DFT results

At the HSE06+D3 level, CH₃N₃O₂S (#2) shows a lattice constant a of 5.679 Å, a lattice constant b of 5.941 Å, a lattice constant c of 7.617 Å, a density of 1.761 g/cm³, a mean distance to the nearest neighbour of 1.210 Å and a shortest distance from C to its first shell of neighbours of 1.088 Å. As measured, it has a = 5.624, b = 5.95, c = 7.633 Å (single crystal, 120 K, single-crystal X-ray diffraction, on the paper's own axes). According to DFT-HSE06, Mg₃Hg₄Se₂Te₅ (#160) has a lattice constant a of 4.524 Å, a lattice constant c of 77.08 Å, a density of 6.095 g/cm³, a mean distance to the nearest neighbour of 2.737 Å, a shortest distance from Mg to its first shell of neighbours of 2.583 Å and a longest distance from Mg to its first shell of neighbours of 2.809 Å. At the DFT-r2SCAN level, Ti₂MoGe₆ (#21) (+1% (001) biaxial strain) shows a lattice constant a of 4.940 Å, a lattice constant b of 8.573 Å, a lattice constant c of 6.687 Å, a density of 7.359 g/cm³, a mean distance to the nearest neighbour of 2.635 Å and a shortest distance from Mo to its first shell of neighbours of 2.649 Å. At the DFT-r2SCAN level, Pb4Ge7C5 (Pm) shows a lattice constant a of 5.434 Å, a lattice constant b of 3.233 Å, a lattice constant c of 18.14 Å, a density of 7.283 g/cm³, a mean distance to the nearest neighbour of 2.084 Å and a β of the conventional cell of 90.19 °.